{"compound": "tetragonal copper cadmium germanium selenide", "system": "molybdenum incorporated on the germanium sublattice (Mo_Ge), substitution level 1/5", "method": "hybrid DFT (HSE06)", "calculated largest gap near E_F [eV]": 0.992, "calculated gap between the highest occupied and lowest unoccupied levels [eV]": 0.992, "M_tot per cell [Bohr magnetons]": 2, "maximum atom-resolved spin moment [Bohr magnetons]": 1.513, "measured": "undoped Cu2CdGeSe4 (I-42m): band gap = 1.14 eV (powder, external quantum efficiency edge)"}
{"compound": "zircon-type hafnium silicate", "system": "indium incorporated on the silicon sublattice (In_Si), substitution level 1/8", "method": "DFT (LDA)", "calculated largest gap near E_F [eV]": 4.718, "calculated gap between the highest occupied and lowest unoccupied levels [eV]": 0.000, "measured": "undoped HfSiO4 (amorphous): band gap = 6.0 eV"}
{"compound": "ilmenite-type nickel titanate", "method": "hybrid DFT (HSE06)", "calculated largest gap near E_F [eV]": 3.911, "calculated gap between the highest occupied and lowest unoccupied levels [eV]": 3.911, "maximum atom-resolved spin moment [Bohr magnetons]": 1.713, "measured": "ordered moment = 2.3 μB (for Ni, neutron diffraction)"}
{"compound": "Cd3S2Te", "space_group": "P63mc", "method": "hybrid DFT (HSE06)", "calculated largest gap near E_F [eV]": 0.828, "calculated gap between the highest occupied and lowest unoccupied levels [eV]": 0.828}
{"compound": "SnGeSi4N8", "space_group": "I-4", "system": "neutral antisite silicon on the nitrogen sublattice (Si_N) (next to 2 Si), supercell of 28 atoms", "method": "AM05", "calculated largest gap near E_F [eV]": 1.118, "calculated gap between the highest occupied and lowest unoccupied levels [eV]": 0.000}
{"compound": "Zn5SSe2Te2", "space_group": "Cm", "system": "neutral interstitial tellurium (Te_i), supercell of 30 atoms", "method": "hybrid DFT (HSE06)", "calculated largest gap near E_F [eV]": 2.091, "calculated gap between the highest occupied and lowest unoccupied levels [eV]": 2.091}
{"compound": "InAl7P2As6", "space_group": "R3m", "system": "neutral Al vacancy (site 1 of 7), 48-atom cell", "method": "hybrid DFT (HSE06)", "calculated largest gap near E_F [eV]": 1.018, "calculated gap between the highest occupied and lowest unoccupied levels [eV]": 0.000}
{"compound": "ZnCdBa2O2S2", "space_group": "P3m1", "system": "neutral oxygen vacancy (V_O) (next to 1 Cd), supercell of 32 atoms", "method": "DD-RSH-CAM+SOC", "calculated largest gap near E_F [eV]": 2.291, "calculated gap between the highest occupied and lowest unoccupied levels [eV]": 2.291}
{"compound": "BiK3O4", "space_group": "P-1", "method": "DFT (PBEsol)", "remark": "doubtful", "calculated largest gap near E_F [eV]": 2.274}
{"compound": "ScGeSbTe4", "space_group": "P1", "system": "neutral Te vacancy (next to 1 Ge, 1 Sb and 2 Sc), 28-atom cell", "method": "hybrid DFT (HSE06)", "calculated largest gap near E_F [eV]": 0.283, "calculated gap between the highest occupied and lowest unoccupied levels [eV]": 0.283}
{"compound": "beta-Li3TaO4", "space_group": "C2/c", "method": "DD-r2SCANH", "calculated largest gap near E_F [eV]": 7.660, "calculated gap between the highest occupied and lowest unoccupied levels [eV]": 7.660, "measured": "smallest direct gap = 4.85 eV (diffuse reflectance)"}
{"compound": "calcium metagermanate wollastonite", "space_group": "P-1", "system": "tin incorporated on the germanium sublattice (Sn_Ge) (site 2 of 3), substitution level 1/6", "method": "hybrid DFT (HSE06)", "calculated largest gap near E_F [eV]": 4.982, "calculated gap between the highest occupied and lowest unoccupied levels [eV]": 4.982}
{"compound": "Sr2FeO3F", "space_group": "I4mm", "system": "Mg substituting for Fe, 1 in 4", "method": "DD-RSH-CAM", "calculated largest gap near E_F [eV]": 4.457, "calculated gap between the highest occupied and lowest unoccupied levels [eV]": 0.000, "M_tot per cell [Bohr magnetons]": 4, "maximum atom-resolved spin moment [Bohr magnetons]": 4.284}
{"compound": "BaLaCuS3", "space_group": "Pnma", "method": "hybrid DFT (HSE06)", "calculated largest gap near E_F [eV]": 1.965, "calculated gap between the highest occupied and lowest unoccupied levels [eV]": 1.965}
{"compound": "wolframite-type NiMoO4", "space_group": "P2/c", "method": "r2SCAN0", "remark": "not the ground state", "calculated largest gap near E_F [eV]": 4.023, "calculated gap between the highest occupied and lowest unoccupied levels [eV]": 4.023, "maximum atom-resolved spin moment [Bohr magnetons]": 1.772, "measured": "band gap = 1.7 eV (polycrystal, 295 K, optical reflectance edge); NiMoO4 (C2/m): ordered moment = 1.62 μB (for Ni, 1.5 K, neutron powder diffraction)"}
{"compound": "In3P2As", "space_group": "C2", "system": "neutral P vacancy (site 1 of 3), 36-atom cell", "method": "hybrid DFT (HSE06)", "calculated largest gap near E_F [eV]": 0.601}